Simulation summary

With DFT-PBE, we obtain for TaTiN₂ (space group No. 174) a density of states within about 0.4 eV of the Fermi level of 0.385 states/eV per atom.
Calculations on HfMoCN (space group No. 160) (cell parameters taken from TiMoCN) with optB88-vdW yield a density of states within about 0.2 eV of the Fermi level of 0.333 states/eV per atom and a mean Fermi velocity of 5.814 10⁵ m/s.
With DFT-PBEsol, we obtain for CV₂ (space group No. 164) (biaxially strained by +2.25% in the (0001) plane) a volume of 10.9 Å³ per atom. In the lab, unstrained CV2 (Pbcn) shows a volume of 10.99 Å³/atom (diffraction).
With HSE06@PBE, we obtain for LiZnSb (space group P63mc) (-2.4% uniaxial strain along [010]) a calculated band gap of 0.76 eV.
With DFT-PBEsol, we obtain for ZrTa (space group No. 221) a density of states within about 0.2 eV of the Fermi level of 1.863 states/eV per atom, a mean Fermi velocity of 4.366 10⁵ m/s and an energy relative to the P-3m1 structure of -50.53 meV/atom.
With DFT-PBE, we obtain for GeSiN₂O (space group No. 4) (biaxially strained by -1% in the (100) plane) a calculated band gap of 3.73 eV.
Calculations on Mg2Cd4Se3Te3 (space group P3m1) (-1.6% uniaxial strain along [11-20]) with DFT-PBEsol yield a volume of 30.3 Å³ per atom.
Calculations on Al₆N₃PAs₂ (space group No. 8) (-4.5% [001] uniaxial strain) with DFT-PBEsol yield a lattice constant a of 13.40 Å, a lattice constant b of 3.535 Å, a lattice constant c of 7.849 Å, a density of 3.554 g/cm³, a mean distance to the nearest neighbour of 2.026 Å and a shortest distance from N to its first shell of neighbours of 1.880 Å.
Calculations on Ga5BN6 (space group R3) with MACE-MPA-0+D3(BJ) (machine-learned potential) yield a lowest optical phonon at the zone centre (negative if imaginary) of 143.7 cm⁻¹.
Calculations on Pb₆C₅Ge (space group No. 156) with DFT-PBE yield a calculated band gap of 0.00 eV.
With PBE0@PBE, we obtain for Li₂NbBiO₆ (space group No. 148) (uniaxially strained by +1.5% along [0001], zero transverse strain) a calculated smallest direct gap of 3.869 eV.
With revPBE, we obtain for PdAuSn₈ (space group No. 21) (uniaxially strained by +3% along [010], zero transverse strain) a density of states within about 0.2 eV of the Fermi level of 0.459 states/eV per atom.
Calculations on LaFe₂Al₁₀ (space group No. 63) with DFT-PBE yield a volume of 16.1 Å³ per atom.
Calculations on ordered CdS₀.₅Se₀.₅ (space group No. 115) (shear strain of +3.6% between the [100] and [001] directions) with DFT-PBEsol yield a lowest optical phonon at the zone centre (negative if imaginary) of 46.66 cm⁻¹.
Calculations on ordered Zr₀.₂₅Hf₀.₇₅O₂ (space group No. 21) with DFT-PBEsol yield a mean electron effective mass of 0.61 electron masses.
With MACE-MPA-0 (machine-learned potential), we obtain for Mg₃CdZn₂O₆ (space group No. 8) a lowest optical phonon at the zone centre (negative if imaginary) of 63.08 cm⁻¹.